Calculated properties

- CoNiSSe [P3m1], 1 + 1 superlattice: PBEsol atomic volume 13.4 Å3/atom
- ZnMnSeS [P3m1], 4 + 4 superlattice: PET-OMat-S (machine-learned potential) atomic volume 23.0 Å3/atom
- Pd [Fm-3m]: PBEsol atomic volume 14.5 Å3/atom; vs measured: volume = 14.75 Å³/atom (diffraction)
- MoWO6 [P4mm], 1 + 1 superlattice: PBEsol atomic volume 13.9 Å3/atom
- Nb2AsP [Cm]: PBE atomic volume 16.8 Å3/atom
- Hf2CN [P4/mmm], 1 + 1 superlattice: PBE atomic volume 12.1 Å3/atom
- CuNiMnIn [P4/mmm], 2 + 2 superlattice: PET-OMat-S (machine-learned potential) atomic volume 14.3 Å3/atom
- ScYInGaN4 [R3m], 1 + 1 superlattice: SevenNet-l3i5 (machine-learned potential) atomic volume 12.4 Å3/atom
- In2Al2SbAsP2 [Pmm2], 3 + 3 superlattice: PBEsol atomic volume 25.4 Å3/atom
- ZrTiGe2 [Pmn21]: PW91 atomic volume 17.8 Å3/atom
- Al2AsP [P3m1], 1 + 1 superlattice: MACE-MPA-0 (machine-learned potential) atomic volume 22.1 Å3/atom
- calcium chloride (CaCl2) [Fm-3m]: PBEsol atomic volume 24.3 Å3/atom; vs measured: CaCl2 (Pnnm): volume = 28.09 Å³/atom (diffraction)
- AlGaP2 [P-4m2], 1 + 1 superlattice: GFN1-xTB (tight binding) atomic volume 21.9 Å3/atom
- Si3Ge3Sn2 [Pc], 2 + 2 superlattice: r2SCAN atomic volume 24.6 Å3/atom
- SiGe [I-4m2], 3 + 3 superlattice: GFN1-xTB (tight binding) atomic volume 23.1 Å3/atom
- PdCo4 [C2/m]: PBEsol atomic volume 11.4 Å3/atom